When ScBi in Pm-3m is calculated with GGA-PBEsol, the average volume per atom is 24.7 Å³/atom.
When NbCrN in P4/nmm is calculated with r2SCAN meta-GGA, the average volume per atom is 11.1 Å³/atom. Experiment gives it a volume of 11.36 Å³/atom (diffraction).
When Sn4Ge2Se3Te3 in P2/m (pressure: 1 GPa) is calculated with PET-OMat-S (machine-learned potential), the average volume per atom is 27.7 Å³/atom.
When Ba2CuWO6 in I4/mmm is calculated with SevenNet-l3i5 (machine-learned potential), the average volume per atom is 14.2 Å³/atom. Experiment gives Ba2CuWO6 (I4/m) a volume of 13.37 Å³/atom (diffraction).
We ran DFT-LDA on In3GaAs2Sb2 in Pmm2 and found that its average volume per atom is 29.2 Å³/atom.
We ran PET-OMat-S (machine-learned potential) on Ba5SrLa2In8 in I4/mmm ((100)-plane biaxial strain: +2%) and found that its average volume per atom is 37.3 Å³/atom.
When Sc2TiInO6 in R3 is calculated with MACE-MPA-0 (machine-learned potential), the average volume per atom is 11.9 Å³/atom.
When Pd4Ag5 in C2/m ((001)-plane biaxial strain: +0.75%) is calculated with PET-MAD-S 1.6 (machine-learned potential), the average volume per atom is 16.3 Å³/atom.